Simulation summary

Crystal & Space group & measured & Functional & Volume [Å³/atom] \\
\hline
MnCoS2 & Pmc21, orthorhombic & - & r2SCAN+rVV10 & 19.3 \\
Be2Mn2Th & I4/mmm, tetragonal & - & r2SCAN meta-GGA & 16.5 \\
PdCo2Fe & I-4, tetragonal & - & r2SCAN meta-GGA & 12.3 \\
Li4BeZnGe2 & P-6m2 & - & r2SCAN meta-GGA & 15.3 \\
Fe2MnLi2O5 & P1, triclinic & - & r2SCAN meta-GGA & 11.2 \\
V2FeO4 & Fddd, orthorhombic & V2FeO4 (Fd-3m): volume = 10.79 Å³/atom (diffraction) & PBE+U & 11.2 \\
LiFeCl3 & Amm2 & - & r2SCAN+rVV10 & 19.7 \\
Ir2ScLi & Fm-3m, cubic & - & r2SCAN meta-GGA & 14.6 \\
OsRbO3 & Pn-3, cubic & - & r2SCAN meta-GGA & 14.2 \\
NbMn2La3O9 & P321, trigonal & - & r2SCAN+U & 13.5 \\
Ta2CaCs2O7 & Imm2, orthorhombic & - & r2SCAN meta-GGA & 16.1 \\
Ga2MnCuO5 & C2/m, monoclinic & - & r2SCAN+U & 10.7 \\
H2SiO2 & P6122, hexagonal & - & r2SCAN meta-GGA & 10.9 \\
Fe3CaO5 & Cmcm, orthorhombic & volume = 10.62 Å³/atom (diffraction) & r2SCAN+U & 10.7 \\
LiB6 & Cmmm & - & DFT (PBE) & 7.4 \\
CrNiKF6 & F-43m, cubic & - & r2SCAN+U & 13.4 \\